Calculated properties

We ran r²SCAN on KRbS (space group P6<sub>3</sub>/mmc, no. 194) and found that its mean electron effective mass is 0.32 electron masses.
We ran vdW-DF-cx on SrY2F8 (space group C2/m) and found that its formation energy is -4.33 eV per atom.
When AuGeMn<sub>2</sub> (space group P4/mmm, no. 123) is calculated with HSE03, the volume is 17.0 Å³ per atom.
We ran HSE on Ag<sub>2</sub>CV<sub>2</sub> (space group R-3m, no. 166) and found that its computed band gap is 0.00 eV.
We ran GGA-PBEsol on K4SeTe (space group P4/mmm) and found that its lowest optical phonon at the zone centre (negative if imaginary) is 65.30 cm⁻¹, its mean electronic relative permittivity is 3.467, its mean lattice thermal conductivity at 300 K is 1.710 W/(m K), its lattice thermal conductivity across the c axis at 300 K is 1.779 W/(m K), its lattice thermal conductivity along the c axis at 300 K is 1.572 W/(m K) and its mean lattice thermal conductivity at 300 K with a single isotope of each element is 1.723 W/(m K).
We ran optB88-vdW on LaPdZn<sub>2</sub> (space group R3m, no. 160) and found that its volume is 21.3 Å³ per atom.
When Al<sub>2</sub>SeTe<sub>3</sub>Zn (space group P1, no. 1) (-1.5% uniaxial strain along [001]) is calculated with r²SCAN, the lattice constant a is 5.962 Å, the lattice constant b is 5.956 Å, the lattice constant c is 7.036 Å, the density is 4.732 g/cm³, the mean distance to the nearest neighbour is 2.517 Å and the shortest distance from Te to its first shell of neighbours is 2.613 Å.
We ran optB86b-vdW on CoPt<sub>2</sub> (space group Immm, no. 71) and found that its net magnetic moment is 0.86 μB per atom.
When Fe7Al2 (space group P-3m1) (+1.2% biaxial strain in the (0001) plane) is calculated with MACE-MPA-0 (machine-learned potential), the lowest optical phonon at the zone centre (negative if imaginary) is 120.0 cm⁻¹.
When Cd<sub>2</sub>Te<sub>3</sub>Zn (space group Cmc2<sub>1</sub>, no. 36) is calculated with GGA-PBEsol, the hole mass (harmonic mean over directions) is 0.183 m_e, the shear modulus (Hill average) is 16.07 GPa, the Young's modulus (Hill average) is 42.94 GPa, the Poisson's ratio (Hill average) is 0.336 and the longitudinal speed of sound in a polycrystal is 3.340 km/s.
We ran PET-OMAD-S (machine-learned potential) on TiCd2Sn (space group P4/mmm) and found that its elastic constant C44 is 41.44 GPa, its Poisson's ratio (Hill average) is 0.304, its longitudinal speed of sound in a polycrystal is 4.014 km/s, its transverse speed of sound in a polycrystal is 2.129 km/s and its elastic Debye temperature is 263.3 K.
We ran GGA-PBEsol on As<sub>2</sub>Os<sub>3</sub> (space group P-3m1, no. 164) (+4.5% shear strain between [0001] and [11-20]) and found that its lowest optical phonon at the zone centre (negative if imaginary) is 85.25 cm⁻¹.
We ran RS-DDH on MgSSc<sub>2</sub>SeTe<sub>2</sub> (space group P1, no. 1) (on the lattice of MgIn2SeSTe2) and found that its computed band gap is 2.43 eV.
When K2AgSbO4 (space group I-4) (-1% biaxial strain in the (001) plane) is calculated with r²SCAN+SOC, the volume is 18.1 Å³ per atom.
When RuTi<sub>5</sub> (space group P4/mmm, no. 123) is calculated with r²SCAN, the resistivity at 300 K is 57.2 μΩ cm.
When Ti3S2Se4 (space group P3m1) (+1% biaxial strain in the (0001) plane) is calculated with r²SCAN+D3(BJ), the lattice constant a is 3.524 Å, the lattice constant c is 17.75 Å, the density is 4.555 g/cm³, the mean distance to the nearest neighbour is 2.493 Å, the shortest distance from Se to its first shell of neighbours is 2.542 Å and the longest distance from Se to its first shell of neighbours is 2.568 Å.
We ran GGA-PBEsol on CoGa<sub>4</sub>Ge<sub>4</sub>Ni<sub>3</sub> (space group I-42m, no. 121) and found that its volume is 14.2 Å³ per atom.
We ran r²SCAN on Cs4H4TeS3 (space group Cm) (remark: without LO-TO splitting) and found that its highest zone-center phonon frequency is 4271 cm⁻¹.
We ran HISS on Ba<sub>2</sub>CaSb<sub>2</sub>Sc (space group P-4m2, no. 115) and found that its elastic constant C33 is 24.25 GPa, its elastic constant C44 is 7.41 GPa and its Poisson's ratio (Hill average) is 0.246.
When ordered Pd<sub>3</sub>Te<sub>1.5</sub>Se<sub>0.5</sub> (space group R3, no. 146) is calculated with rev-vdW-DF2, the formation energy is -0.32 eV per atom.
When ordered Y<sub>2</sub>As<sub>0.5</sub>Sb<sub>0.5</sub>Bi (space group P2/m, no. 10) is calculated with r²SCAN+SOC (remark: doubtful: it includes the strain energy of another functional's geometry), the formation energy is -1.35 eV per atom.
When RbLi2SbBr6 (space group R-3) (-0.8% biaxial strain in the (0001) plane) is calculated with HSE, the lowest optical phonon at the zone centre (negative if imaginary) is 37.96 cm⁻¹.
We ran GGA-PBEsol on AlCuIn<sub>4</sub>Se<sub>8</sub> (space group P-42m, no. 111) (remark: doubtful: the gap is so narrow that the bands may be inverted) and found that its mean electron effective mass is 0.08 electron masses.
When unstrained InGaO3 (P63/mmc) is measured, the volume is 11.42 Å³/atom (diffraction). We ran r²SCAN on hexagonal InGaO3 (space group P63/mmc) (-1.5% uniaxial strain along [11-20]) and found that its volume is 11.4 Å³ per atom.